At the DFT-r2SCAN level, Cd₃B₂Sn₃C₂ [P6̄m2] shows a density of states within about 0.2 eV of the Fermi level of 0.219 states/eV per atom.

At the DFT-PBEsol level, LiMnPO4 [Pnma] (+3% uniaxial strain along [001], other dimensions held) (remark: not the ground state) shows a net moment of 0.71 μB/atom.

According to WC, WMo [R3̄m] (remark: doubtful: the k-mesh, or the interpolation on it, may be too coarse) has a density of states within about 0.2 eV of the Fermi level of 0.778 states/eV per atom and a mean Fermi velocity of 6.773 10⁵ m/s.

At the DFT-PBEsol level, AsTe [F4̄3m] shows a volume of 34.7 Å³/atom.

At the DFT-PBEsol level, Pb₃S₂Se [Immm] shows an energy of formation of -0.55 eV/atom.

At the DFT-PBEsol level, Cs₂Ge₂Cl₃I₃ [P4̄m2] shows a hole mass (harmonic mean over directions) of 0.041 m_e.

At the HSE06@PBE level, GaAlN2 [Pmn21] (at 2 GPa) shows a theoretical smallest direct gap of 4.369 eV.

According to LAK, WZrSi₂ [Pmc2₁] (remark: doubtful: it includes the strain energy of another functional's geometry) has an energy of formation of -0.27 eV/atom.

According to DFT (LDA), Sr₄As₂O [I4/mmm] has a volume of 26.0 Å³/atom.

Experimentally, GaP (F-43m) has a density of 4.13 g/cm³ (theoretical density) and a = 5.451 Å (zincblende, 298 K). According to DFT-PBE, zinc-blende gallium phosphide [F4̄3m] has a density of 4.017 g/cm³, a mean distance to the nearest neighbour of 2.382 Å, a lattice constant a of 5.501 Å and a mean distance from the Ga site to its 4 nearest neighbours of 2.382 Å.

Experimentally, MgZnO2 (alloy, P63mc) has a band gap of 4.5 eV (film). At the DFT-PBEsol level, MgZnO₂ [R3̄m] shows a theoretical band gap of 2.34 eV.

At the Tersoff (force field) level, SiGe [Imm2] (ε_[100] = -0.8%, uniaxial) shows a volume of 21.2 Å³/atom.

According to HSEsol, a sheet of RuBr3 has a largest spin moment on one atom of 0.802 μB.

According to bond-order (force field), CdZnTe₂ [R3m] has a volume of 30.7 Å³/atom.

According to PET-OMat-S+D3(BJ) (machine-learned potential), SnMoS₄ [P6̄m2] (remark: without LO-TO splitting) has a top optical phonon of 413 cm-1.

According to PET-MAD-S 1.6 (machine-learned potential), NaInCl₄ (sodium tetrachloroindate) [R3̄m] has an elastic constant C11 of 35.06 GPa, an elastic constant C12 of 48.18 GPa, an elastic constant C13 of 26.35 GPa, an elastic constant C33 of 37.79 GPa and an elastic constant C44 of 18.69 GPa.